Calculated properties

With DFT (PBEsol), we obtain for alpha-MgH2 [P42/mnm] a volume of 10.0 Å³/atom. Experimentally, it has a volume of 10.27 Å³/atom (diffraction).
Calculations on tetragonal silver scandium bismuth oxide AgScBi2O7 [No. 119] (at 2.5 GPa) with AM05 yield a volume of 15.2 Å³/atom.
With PBE+D3(BJ), we obtain for trigonal ordered MoS1.5Se0.5 [No. 156] a volume of 17.8 Å³/atom.
With PET-OMat-S (machine-learned potential), we obtain for GeSn2 [P-3m1] a volume of 32.3 Å³/atom.
With PBE+U, we obtain for Ca3MnGe2O8 [C2/c] a volume of 13.5 Å³/atom.
Calculations on rock-salt ZrS [Fm-3m] with DFT (PBEsol) yield a volume of 17.2 Å³/atom. As measured, ZrS (P4/nmm) has a volume of 19.88 Å³/atom (diffraction).
With DFT (PBEsol), we obtain for antiperovskite GaCr3N (+2% biaxial strain in the (001) plane) a volume of 11.1 Å³/atom.
With DFT (PBE), we obtain for wurtzite CuH (+2% biaxial strain in the (10-10) plane) a volume of 8.1 Å³/atom. In the lab, unstrained CuH (P63mc) shows a volume of 8.36 Å³/atom (diffraction).
Calculations on rhombohedral chromium telluride Cr2Te3 [No. 148] with PBE+D2 yield a volume of 24.8 Å³/atom. Experiment gives Cr2Te3 (P-31c) a volume of 24.27 Å³/atom (diffraction).
With PBEsol+D3(BJ), we obtain for InBP2 [P-4m2] a volume of 17.1 Å³/atom.
Calculations on LaTaO4 [Cmc21] with PET-OMAD-S+D3(BJ) (machine-learned potential) yield a volume of 13.8 Å³/atom. In the lab, it shows a volume of 13.61 Å³/atom (diffraction).
With DFT (PBE), we obtain for tetragonal ordered Hf0.5Zr0.5O2 [No. 115] (+3% uniaxial strain along [110]) a volume of 11.7 Å³/atom.